First-principles data

- C₁₆H₁₅NO (space group P1, triclinic): r2SCAN+rVV10 shifted to the HSE06 gap index of refraction at 3° to the a-axis for a wavelength of 589 nm 1.69, RI at 589 nm (4° from the c axis) 1.83, refractive index n for 589 nm light polarised nearly perpendicular to (010) 1.91
- ZnCr₂Se₂S₂ (space group F4̄3m, cubic): r2SCAN meta-GGA mean-field transition temperature TMF 200 K, Curie–Weiss θ 61 K, magnon bandwidth W 50 meV, highest magnon speed 8.6 km/s
- BiCuF₆ (space group R3̄, rhombohedral): r2SCAN+U nearest-neighbour bond length d(Cu–F) 1.89 Å, nearest-neighbour bond length d(Bi–F) 2.25 Å
- CeVF6 (space group C2/m): r2SCAN+U n(Ce 5d) per atom summed over filled states 0.9, VBM-referenced center of mass of the occupied Ce 5d partial DOS -6.16 eV, n(Ce 4f) per atom summed over filled states 1.2, VBM-referenced center of mass of the occupied Ce 4f partial DOS -0.31 eV, n(V 3d) per atom summed over filled states 2.9, VBM-referenced center of mass of the occupied V 3d partial DOS -3.27 eV
- LaAu4Al8Si (space group P4mm): r2SCAN meta-GGA Vzz at the La nucleus 10.1 ×10²¹ V/m², EFG asymmetry (La) 0.00, La quadrupolar coupling constant CQ (absolute value) 50.4 MHz, position of the highest-frequency peak in the lanthanum NQR spectrum 10.8 MHz, Vzz at the Si nucleus -1.16 ×10²¹ V/m², EFG asymmetry (Si) 0.00
- Pr₂Co₆Al₁₉ (space group C2/m, monoclinic): r2SCAN meta-GGA volume 15.5 Å³ per atom; vs experimental value: volume = 15.78 Å³/atom (diffraction)
- SrCuSbS₃ (space group Pbam, orthorhombic): r2SCAN meta-GGA energy offset between the first and second valence bands 0.00 eV
- Ca₃Ir(CN)₃ (space group P6₃/m, hexagonal): r2SCAN meta-GGA B/G ratio 2.99, longitudinal wave velocity 5.12 km/s, S-wave velocity VS 2.46 km/s, Debye-averaged speed of sound 2.77 km/s, θD 326 K, minimum phonon thermal conductivity 0.88 W m⁻¹ K⁻¹
- Ca3Pd2Zn2As4 (space group P-3m1): r2SCAN meta-GGA n(Pd 4d) per atom summed over filled states 9.4, occupied Pd 4d band center relative to the Fermi level -2.99 eV, n(Zn 3d) per atom summed over filled states 10, occupied Zn 3d band center relative to the Fermi level -7.13 eV, n(As 4s) per atom summed over filled states 1.7, occupied As 4s band center relative to the Fermi level -10.87 eV
- Y₄MgAgZn₂ (space group R3̄m, rhombohedral): r2SCAN meta-GGA shear modulus 31.2 GPa, E-modulus 79.7 GPa, Poisson ratio 0.28, D_calc 5.34 g cm⁻³, bulk modulus under hydrostatic loading 60.1 GPa, universal anisotropy index (5G_V/GR + KV/KR − 6) 0.55
- Sr₂InAl₇ (space group P4̄m2, tetragonal): r2SCAN meta-GGA CIELAB lightness L* 82, CIE 1976 a* coordinate 1, color parameter b* -4, chroma C* 5
- Ca₂RuOsO₆ (space group P2₁/m, monoclinic), osmium-189 Mössbauer spectra: r2SCAN meta-GGA Os isomer shift relative to a ¹⁸⁹Ir source 0.50 mm/s